First-principles data

Calculations on ZnLiPS₄ (I4̄) with r²SCAN+rVV10 yield a calculated VBM–CBM gap of 3.00 eV. Experimentally, it has an optical gap of 3.38 eV (at an unstated temperature). With DD-r²SCANH with spin-orbit coupling, we obtain for RbAlP2O6Cl2 (P-3m1) a calculated VBM–CBM gap of 8.86 eV. With hybrid DFT (HSE06), we obtain for Cu₂Tl₂SiSe₄ (Ibam) a calculated VBM–CBM gap of 1.12 eV. With r²SCAN+rVV10, we obtain for Ba₃AsO (Pnma) a calculated VBM–CBM gap of 0.00 eV. Calculations on Hf4Ge5Te3 (C2/m) with DFT (r2SCAN) yield a calculated VBM–CBM gap of 0.00 eV. With DD-r²SCANH with spin-orbit coupling, we obtain for VO₅As (P4/n) a calculated VBM–CBM gap of 4.48 eV. With hybrid DFT (HSE06), we obtain for SrCa₂O₆ (C2/c) a calculated VBM–CBM gap of 5.14 eV. Calculations on NaLi3SiO4 (P1) with DFT (LDA) yield a calculated VBM–CBM gap of 3.68 eV. With hybrid DFT (HSE06), we obtain for Zn3S2F2 (Cm) a calculated VBM–CBM gap of 3.47 eV. With DFT (PBEsol), we obtain for FeDySi (P4/nmm) (remark: 4f levels left out) a calculated VBM–CBM gap of 0.00 eV. Calculations on delafossite CuScO2 (R-3m) with hybrid DFT (HSE06) yield a calculated VBM–CBM gap of 3.63 eV. Experiment gives it an optical gap of 3.88 eV (3-layer polytype, powder, UV-vis absorption spectra). With GW (G₀W₀@r²SCAN), we obtain for Na₃Al₂P₃O₁₂ (C2/c) (start: r²SCAN) a calculated VBM–CBM gap of 8.94 eV. With r²SCAN+rVV10, we obtain for ThAuSi (P-6m2) a calculated VBM–CBM gap of 0.00 eV. With hybrid DFT (HSE06), we obtain for Cu4AuSc5O10 (P63/mmc) a calculated VBM–CBM gap of 3.21 eV. Calculations on FeO₂ (P4₂/mnm) with hybrid DFT (HSE06) yield a calculated VBM–CBM gap of 2.31 eV. Calculations on YOF (R3̄m) with hybrid DFT (HSE06) yield a calculated VBM–CBM gap of 6.52 eV. In experiments on it, the band gap is 7.2 eV (powder). With hybrid DFT (HSE06), we obtain for HfSnS3 (Pnma) a calculated VBM–CBM gap of 1.67 eV. With DFT (r2SCAN), we obtain for Zn₃K₂S₄ (P4̄m2) a calculated VBM–CBM gap of 2.26 eV. Measurements on Zn3K2S4 (P2/c) find a band gap of 3.7 eV (powder, diffuse reflectance). With hybrid DFT (HSE06), we obtain for TlAsSe₂ (P2₁) a calculated VBM–CBM gap of 1.61 eV. Calculations on cotunnite-type BaBrCl with hybrid DFT (HSE06) yield a calculated VBM–CBM gap of 5.61 eV. Calculations on Li₂CsF₃ (P4/mmm) with DD-r²SCANH with spin-orbit coupling yield a calculated VBM–CBM gap of 10.24 eV. With DFT (r2SCAN), we obtain for PaSrF₇ (P2₁/m) a calculated VBM–CBM gap of 5.00 eV. With r²SCAN+rVV10, we obtain for A15 HgTi₃ (Pm3̄n) a calculated VBM–CBM gap of 0.00 eV. With r²SCAN+rVV10, we obtain for BaSrAuGa (F-43m) a calculated VBM–CBM gap of 0.00 eV. With hybrid DFT (HSE06), we obtain for Cs₃As₂Cl₉ (P3̄m1) a calculated VBM–CBM gap of 3.21 eV. Calculations on BaCsF₃ (Pnma) with hybrid DFT (HSE06) yield a calculated VBM–CBM gap of 7.80 eV. With DFT (r2SCAN), we obtain for Ni₄B₃ (C2/c) a calculated VBM–CBM gap of 0.00 eV. Calculations on Ga₅CuTe₈ (P4̄2m) with r²SCAN+rVV10 yield a calculated VBM–CBM gap of 0.55 eV. With hybrid DFT (HSE06), we obtain for InSb₂O₄Cl (P4/mmm) a calculated VBM–CBM gap of 1.98 eV. With hybrid DFT (HSE06), we obtain for CsAgCu2S2 (C2/m) a calculated VBM–CBM gap of 2.65 eV. Calculations on PtNa₂C₂ (P3̄m1) with hybrid DFT (HSE06) yield a calculated VBM–CBM gap of 0.91 eV. With GW (G₀W₀@r²SCAN), we obtain for ZrGeO₄ (I4₁/a) a calculated VBM–CBM gap of 6.33 eV.